MgScAlO4 (space group R3m), at 2 GPa; PET-OMAD-S (machine-learned potential); lowest optical phonon at the zone centre (negative if imaginary) 138.2 cm⁻¹
NdVO3 (space group Pm-3m), on the lattice of NdCrO3; r2SCAN+rVV10; calculated band gap 0.0 eV
ordered Hg0.5Zn0.5SnO3 (space group R3), (0001) biaxial strain, ε = +2.4%; DFT-PBE (remark: doubtful); hole mass (harmonic mean over directions) 3.889 m_e; energy relative to the unstrained cell 12.76 meV/atom
clinopyroxene MgGeO3 (space group C2/c), +3.6% uniaxial strain along [001], other dimensions held; DFT (LDA); calculated band gap 2.3 eV [experimental value: unstrained MgGeO3 (Pbca): optical gap = 5.68 eV (polycrystal, 295 K, diffuse reflectance)]
K2MnF4 (space group I4/mmm); DFT-PBE (remark: doubtful: it includes the strain energy of another functional's geometry); formation energy -2.6 eV per atom
TiVSi2 (space group Pmmm); DFT-PBEsol; formation energy -0.5 eV per atom
Cd3ZnSSe3 (space group Cm), +3% biaxial strain in the (001) plane, other dimensions held; DFT-PBE; mean electron effective mass 0.06 electron masses
CrCoBr4 (space group Cmmm), at 6 GPa; hybrid DFT (HSE06); largest spin moment on one atom 3.068 μB
SnO (space group Pmn2_1); SevenNet-0 (machine-learned potential) (remark: doubtful: it includes the strain energy of another functional's geometry); formation energy -1.2 eV per atom [experimental value: SnO (P4/nmm): formation enthalpy = -283.3 kJ/mol (298 K)]
PbZnTe2 (space group R-3m); PET-OMat-S (machine-learned potential); lowest optical phonon at the zone centre (negative if imaginary) -34.08 cm⁻¹
Cd3Se2Te (space group P-3m1); DFT-PBE; elastic constant C33 86.11 GPa; elastic constant C44 27.65 GPa; Poisson's ratio (Hill average) 0.315; longitudinal speed of sound in a polycrystal 3.574 km/s; transverse speed of sound in a polycrystal 1.857 km/s; elastic Debye temperature 210.7 K
CuInSSe (space group Cc); DFT-PBEsol (remark: doubtful: the gap is so narrow that the bands may be crossed or inverted); calculated smallest direct gap 0.053 eV [experimental value: CuInSSe (alloy, I-42d): band gap = 1.2 eV]
Ge3ZrSn2O9 (space group P-3m1); SevenNet-0 (machine-learned potential) (remark: without LO-TO splitting); highest zone-center phonon frequency 871 cm⁻¹
ordered Zr0.25Ti0.75O2 (space group P-4m2); DFT (LDA); calculated band gap 1.9 eV
LiCa3MgB3N6 (space group R-3m), +2.4% biaxial strain in the (0001) plane; hybrid DFT (HSE06); calculated band gap 3.1 eV
MnTiAsSb (space group P3m1); DFT-PBE; formation energy -0.4 eV per atom
ordered Hf0.5Ti0.5S2, two-dimensional (2D) nanosheet; hybrid DFT (HSE06); ionization potential 6.6 eV
ordered Si3.5Ge1.5C2 (space group R3m); DFT (LDA); density of states within about 0.4 eV of the Fermi level 0.239 states/eV per atom
TiS2 (space group P-3m1); rev-vdW-DF2 (remark: without LO-TO splitting); highest zone-center phonon frequency 365 cm⁻¹
ThNi2Si2 (space group I4/mmm); DFT (r2SCAN); calculated band gap 0.0 eV
CoPdSi2 (space group P2_1), (100) biaxial strain, ε = +1%; DFT-PBE; density of states within about 0.2 eV of the Fermi level 0.426 states/eV per atom; energy relative to the unstrained cell 1.639 meV/atom; mean in-plane stress, positive in tension 1.955 GPa
CdSn3O4 (space group P4mm), constrained to the MgSn3O4 lattice; rev-vdW-DF2 (remark: doubtful: the gap is so narrow that the bands may be inverted); hole mass (harmonic mean over directions) 0.780 m_e
tetragonal BaTiO3 (space group P4mm), -1% uniaxial strain along [100]; DFT-PBE; volume 13 Å³ per atom [experimental value: unstrained BaTiO3 (P4mm): volume = 12.81 Å³/atom (298 K, diffraction)]
ordered Ga0.25Al0.75N (space group Pm), -3% uniaxial deformation along [100], cell otherwise fixed; PET-MAD-S 1.6 (machine-learned potential); energy relative to the unstrained cell 11.24 meV/atom; uniaxial stress, positive in tension -11.30 GPa
GeSi5 (space group P3m1), (0001) biaxial strain, ε = -1%; GFN1-xTB (tight binding) (remark: doubtful); mean electron effective mass 0.48 electron masses
ordered Zr0.5Ti0.5N (space group P4/mmm), (100) biaxial strain, ε = +0.75%; MACE-MPA-0 (machine-learned potential); volume 11 Å³ per atom
Zr2CSn MAX phase; DFT-PBE; volume 18 Å³ per atom
CsAlO2 (space group Fd-3m); DFT (LDA); mean electronic relative permittivity 3.310
L12 TiPt3, (110) biaxial strain, ε = +1%; DFT-PBEsol; density 17.52 g/cm³; mean distance to the nearest neighbour 2.737 Å; shortest distance from Ti to its first shell of neighbours 2.737 Å; longest distance from Ti to its first shell of neighbours 2.784 Å; strain normal to the (110) plane -0.713 %
ordered RuSi0.25Ge0.75 (space group R3); PET-OMat-S (machine-learned potential); formation energy -0.3 eV per atom
zinc-blende AlP (space group F-43m); GW (G0W0@PBEsol); calculated band gap 2.3 eV [experimental value: band gap = 2.4 eV (300 K)]
Li2CaGeO4 (space group I-42m), (001) biaxial strain, ε = -1.5%; PW91; volume 11 Å³ per atom [experimental value: unstrained Li2CaGeO4 (I-42m): volume = 10.89 Å³/atom (diffraction)]